alpha-CdIn2Se4: calculated and measured properties

Direct gap
- calculated, GGA-PBEsol: 0.88 eV
- calculated, HSE06@PBE: 1.69 eV
- calculated, LDA: 0.75 eV
- calculated, DD-r2SCANH: 2.10 eV
- calculated, mTASK: 2.31 eV
- calculated, HSEsol: 1.76 eV
- calculated, revTPSS: 1.11 eV
- calculated, mBJ: 1.87 eV
- calculated, PBE0: 2.47 eV
- calculated, G0W0 from r2SCAN: 2.10 eV
- calculated, HSE: 1.82 eV
- calculated, r²SCAN: 1.35 eV
- calculated, AM05: 0.92 eV
- calculated, TASK: 2.09 eV
- experiment: 1.65 eV (smallest direct gap, α, thermoreflectance)
- experiment: 1.72 eV (smallest direct gap, photocurrent spectral response in a photoelectrochemical cell)
- experiment: 1.73 eV (smallest direct gap, α, absorption edge)

Density
- calculated, GGA-PBEsol: 5.519 g/cm³
- calculated, r2SCAN+rVV10: 5.46 g/cm³
- calculated, r²SCAN: 5.32 g/cm³
- calculated, HSE06+D3: 5.65 g/cm³
- calculated, GGA-PBE: 5.148 g/cm³
- calculated, HSEsol: 5.54 g/cm³
- experiment: 5.54 g/cm³ (direct experimental density, not x-ray)

Lattice constant a
- calculated, GGA-PBEsol: 5.782 Å
- calculated, r²SCAN: 5.835 Å
- calculated, GGA-PBE: 5.891 Å
- experiment: 5.823 Å (298 K, a = c)
- experiment: 5.81 Å (α, 300 K)

Electron mass
- calculated, mBJ: 0.209 m_e
- calculated, GGA-PBEsol: 0.111 m_e
- calculated, LDA: 0.105 m_e
- calculated, r²SCAN: 0.15 m_e
- calculated, r2SCAN+rVV10: 0.16 m_e
- experiment: 0.15 m_e (α, 300 K, thermoelectric power)

Lattice constant c
- calculated, r²SCAN: 6.031 Å
- calculated, GGA-PBE: 6.084 Å
- calculated, GGA-PBEsol: 5.92 Å
- experiment: 5.81 Å (α, 300 K)
- experiment: 5.815 Å (tetragonal pseudocubic, cell with a = c, XRD)
- experiment: 5.815 Å (300 K, powder X-ray diffraction)

Band gap
- calculated, GGA-PBEsol: 0.87 eV
- calculated, DD-RSH-CAM with spin-orbit coupling: 2.07 eV
- calculated, r²SCAN: 1.35 eV
- calculated, GGA-PBE: 0.86 eV
- calculated, revTPSS: 1.10 eV
- calculated, GW (G0W0 from r2SCAN): 2.10 eV
- calculated, PBE0: 2.46 eV
- calculated, rev-vdW-DF2: 0.80 eV
- calculated, AM05: 0.92 eV
- calculated, LDA: 0.76 eV
- calculated, mBJ: 1.87 eV
- calculated, HSE06+D3: 1.90 eV
- calculated, GLLB-SC: 1.94 eV
- calculated, DD-r2SCANH with spin-orbit coupling: 2.03 eV
- experiment: 1.55 eV (photocurrent spectral response in a photoelectrochemical cell)
- experiment: 1.51 eV (α, 300 K, indirect, absorption)
- experiment: 1.48 eV (α, indirect, optical absorption)